DFT results

TiHfSSe3 (space group Pm); HSE06; theoretical smallest direct gap 0.756 eV
CrGe2 (space group P6_222); PBEsol; theoretical smallest direct gap 0.245 eV
Ca5BaO6 (space group C2/m); PBEsol; theoretical smallest direct gap 3.114 eV
ZnTe (space group P63mc); GLLB-SC; theoretical smallest direct gap 1.972 eV [experiment: ZnTe (F-43m): band gap = 2.26 eV]